MnPdF4 (space group Cmmm, no. 65); HSE06; computed band-gap energy: 2.53 eV
lanthanum yttriate (LaYO3) (space group P21/m, no. 11); r2SCAN; computed band-gap energy: 4.39 eV
LiCu3ZrS4 (space group P-43m, no. 215); HSE06; computed band-gap energy: 3.08 eV
KScW2O8 (space group C2/c); r2SCAN; computed band-gap energy: 3.61 eV
perovskite potassium magnesium trifluoride; HSE06; computed band-gap energy: 9.46 eV
bismuth uranate (Bi2UO6) (space group P-3m1, no. 164); HSE06; computed band-gap energy: 2.63 eV
thallium(I) metavanadate (TlVO3) (space group Cm, no. 8); HSE06; computed band-gap energy: 3.31 eV
Rb2K4O3 (space group C2/m, no. 12); HSE06; computed band-gap energy: 2.89 eV
Tl3TaS4 (space group R32, no. 155); HSE06; computed band-gap energy: 3.41 eV; vs expt.: Tl3TaS4 (I-43m): band gap = 2.7 eV (optical absorption edge)
lanthanum metaborate (LaB3O6) (space group C2, no. 5); DD-r²SCANH with spin-orbit coupling; computed band-gap energy: 8.79 eV
Mg3Br4Cl2 (space group C2/m, no. 12); HSE06; computed band-gap energy: 5.91 eV
HfCo3Ni2 (space group P6/mmm, no. 191); PBE; computed band-gap energy: 0.00 eV